{"compound": "WSeS", "space_group": "No. 164", "method": "r²SCAN+rVV10", "theoretical direct gap Eg^dir [eV]": 1.77, "measured": "WSeS (alloy, P63/mmc): optical gap = 1.77 eV (1 layer, micro-photoluminescence peak)"}
{"compound": "Al₇Pd₁₆Ca₆", "space_group": "No. 225", "method": "r2SCAN", "density [g/cm^3]": 7.01, "formation energy ΔEcp relative to the most competing phases [meV atom⁻¹]": 7, "cohesive energy Ec [eV per atom]": 4.39, "D(EF) [per eV per atom]": 0.44}
{"compound": "AlPtLi₂", "space_group": "No. 216", "method": "r2SCAN", "density [g/cm^3]": 7.21, "formation energy ΔEcp relative to the most competing phases [meV atom⁻¹]": -17, "cohesive energy Ec [eV per atom]": 3.83, "D(EF) [per eV per atom]": 0.33}
{"compound": "CdHg₂MgTe₄", "space_group": "No. 121", "method": "r²SCAN+rVV10", "magnetization M [Bohr magnetons per atom]": 0.0}
{"compound": "AuAg₃₂Li₇F₄₀", "space_group": "No. 1", "system": "(011̄) facet", "method": "r2SCAN", "surface energy σ [J m⁻²]": 0.5}
{"compound": "AlLi₁₃Si₂Te₄", "space_group": "No. 115", "method": "r²SCAN+rVV10", "ΔHf [eV per atom]": -0.8}
{"compound": "ZnCo₈V₁₂Si₃", "space_group": "No. 166", "method": "r2SCAN", "G-modulus [GPa]": 90, "modulus of elasticity in tension [GPa]": 236}
{"compound": "Pd₅Ba", "space_group": "No. 191", "method": "r2SCAN", "density [g/cm^3]": 9.58, "formation energy ΔEcp relative to the most competing phases [meV atom⁻¹]": -15, "cohesive energy Ec [eV per atom]": 4.12, "D(EF) [per eV per atom]": 0.91, "measured": "density = 9.66 g/cm³ (CaCu5 type, X-ray density, X-ray powder diffraction)"}
{"compound": "La2Ti3O9", "space_group": "I4/mcm", "method": "r2SCAN", "G-modulus [GPa]": 77, "modulus of elasticity in tension [GPa]": 205}
{"compound": "CdKAs", "space_group": "No. 129", "method": "r²SCAN+rVV10", "atomic volume [Å³ per atom]": 27}
{"compound": "HgCuPd₆RhRuSc₁₀", "space_group": "No. 129", "method": "r2SCAN", "density [g/cm^3]": 7.24, "formation energy ΔEcp relative to the most competing phases [meV atom⁻¹]": 17, "cohesive energy Ec [eV per atom]": 4.84, "D(EF) [per eV per atom]": 0.54}
{"compound": "Pt₈Zr₃Sc₄", "space_group": "No. 221", "method": "r2SCAN", "ΔHf [eV per atom]": -1.1}